Computed values

In experiments on unstrained WO3 (P21/c), the volume is 13.24 Å³/atom (diffraction). With DFT-PBE, we obtain for cubic WO3 ((001) in-plane biaxial strain of +1%) a volume of 14.3 Å³/atom.

With DFT (LDA), we obtain for Cu7Ni in C2/m ((001) in-plane biaxial strain of +2.4%) a volume of 11.0 Å³/atom.

With DFT-PBEsol, we obtain for Zr3S in R-3c a volume of 21.1 Å³/atom.

Calculations on TiZrSn2O6 in Amm2 with DFT-PBE yield a volume of 14.6 Å³/atom.